Calculated properties

compound; symmetry; system; measured; functional; density of states within about 0.2 eV of the Fermi energy [states/eV per atom]; spin polarization around the Fermi energy [%]; maximum local spin moment [μ_B]
hexagonal FeGe; P6/mmm; +3.6% shear strain between [0001] and [1-100]; unstrained FeGe (P6/mmm): ordered moment 1.7 μB (for Fe, roughly); WC; 0.752; -55.65; 1.349